Computed values

We ran r2SCAN on VNa₂KSe₄ (I-42m, No. 121) and found that its a is 7.460 Å, its c is 8.455 Å, its density ρ is 3.189 g cm⁻³, its mean nearest-neighbor separation is 2.581 Å and its mean bond length at the Na site for 4-fold coordination is 2.866 Å.
We ran r2SCAN on cubic perovskite OsBaO₃ and found that its a is 4.014 Å, its density ρ is 9.643 g cm⁻³, its mean nearest-neighbor separation is 2.173 Å, its distance from oxygen to the closest atom in its first coordination shell is 2.007 Å and its longest O bond length in the first coordination shell is 2.007 Å. In the lab, OsBaO3 (Pm-3m) shows a = 4.026 Å (polycrystal).
When InAg₄Y (F-43m, No. 216) is calculated with r2SCAN, the a is 7.829 Å, the density ρ is 8.793 g cm⁻³ and the mean nearest-neighbor separation is 2.927 Å.
When SnPb₃SeTe₃ (P4/mmm, No. 123) is calculated with r2SCAN, the a is 4.533 Å, the c is 12.83 Å, the density ρ is 7.572 g cm⁻³, the mean nearest-neighbor separation is 3.159 Å, the distance from tellurium to the closest atom in its first coordination shell is 3.176 Å and the longest Te bond length in the first coordination shell is 3.302 Å.